Computed values

compound, symmetry, system, method, computed E_g [eV], measured
CsTa(PO4)2, "P-3, No. 147", -, DFT-HSE06, 5.39, -
vanadium pentoxide, "C2/m, No. 12", -, r2SCAN+U+rVV10, 2.49, V2O5 (Pmmn): band gap 2.17 eV
Al24Ge5TcO48, "P2/m, No. 10", -, DFT-HSE06, 3.04, -
nickel sulfate, "Cmcm, No. 63", -, DFT-r2SCAN, 2.70, -
Mg2PdCu, "Fm-3m, No. 225", -, DFT-r2SCAN, 0.00, -
Ac4FeAl3O12, "Im-3m, No. 229", -, DFT-HSE06, 3.86, -
LaCdAsSe, "Pmmn, No. 59", -, DD-r2SCANH with spin-orbit coupling, 0.71, -
YAuO2, R-3m, -, DFT-HSE06, 3.60, -
CuBe4BTe6, C222, -, r2SCAN+rVV10, 1.48, -
CsKHf2Ta32Bi4, "P4mm, No. 99", without spin polarization, r2SCAN+rVV10, 0.00, -
Ag23InS8Br8, "C2, No. 5", -, r2SCANh, 1.59, -
B6TeO12, "R-3, No. 148", -, DFT-HSE06, 6.11, -
B14C12N13, "P-3, No. 147", -, DFT-HSE06, 1.08, -
B-Ta2O5, C2/c, -, DFT-PBEsol, 3.16, Ta2O5 (phase not stated): band gap 4.0 eV (approximate)
W3Te2Se4, "Cmcm, No. 63", -, G0W0 with spin-orbit coupling, 1.10, -
Si2C2H, P3m1, -, DFT-HSE06, 2.66, -
zinc aluminum telluride, "I-4, No. 82", -, DFT-HSE06, 2.53, -
Th2HfTe6, "R-3, No. 148", -, DFT-HSE06, 1.38, -
ordered In0.75Al0.25As, "Amm2, No. 38", -, DFT-HSE06, 0.84, -
HfPt5Sn, "P4/mmm, No. 123", -, DFT (LDA), 0.00, -
calcium strontium orthosilicate, "Pnma, No. 62", -, DFT-r2SCAN, 4.64, -
Be2SiO4, R-3, -, DFT-r2SCAN, 6.70, "band gap 8.5 eV (single crystal, 300 K, estimate from VUV reflection and luminescence excitation spectra)"
iron(II) thiocyanate, "C2/m, No. 12", -, r2SCAN+rVV10, 0.78, "band gap 3.2 eV (powder, diffuse reflectance)"
CaCu8Cd15In7BS32, "P1, No. 1", -, r2SCANh, 1.36, -